Calculated properties

Compound & Symmetry & Method & R2SCAN gap with the coupling [eV] & experiment \\
\hline
Tl2U3HfO12 & R-3m, rhombohedral & r2SCAN+SOC & 1.57 & - \\
KMgInBr6 & P-31c & r2SCAN+SOC & 3.33 & - \\
TlScS2 & P6_3/mmc, hexagonal & r2SCAN+SOC & 0.98 & band gap 1.51 eV (optical) \\
niobium pentafluoride & Pnma, orthorhombic & r2SCAN+SOC & 5.52 & - \\
cubic Na3SbSe4 & I-43m & r2SCAN+SOC & 1.33 & - \\
Ti2Ru3As2 & R3m, rhombohedral & r2SCAN+SOC & 0.53 & - \\
Ba2AuN & R-3m, rhombohedral & r2SCAN+SOC & 0.65 & - \\
Sr2BiVO6 & Cmc2_1, orthorhombic & r2SCAN+SOC & 3.18 & - \\
RuOsSb4 & P2/m, monoclinic & r2SCAN+SOC & 0.31 & - \\
KZnInBr4 & P2_1/m, monoclinic & r2SCAN+SOC & 3.51 & - \\
IrIn2Ga & I4_1/amd, tetragonal & r2SCAN+SOC & 0.48 & - \\
BSe & P-3m1 & r2SCAN+SOC & 2.14 & - \\
CdC6O4Cl2·3H2O & C2/c, monoclinic & r2SCAN+SOC & 1.37 & - \\
BaBO2(OH) & P2_1/c, monoclinic & r2SCAN+SOC & 4.64 & - \\
CsTlRe2O8 & P-3m1, trigonal & r2SCAN+SOC & 3.96 & - \\
calcium titanium sulfide & Pnma, orthorhombic & r2SCAN+SOC & 0.52 & - \\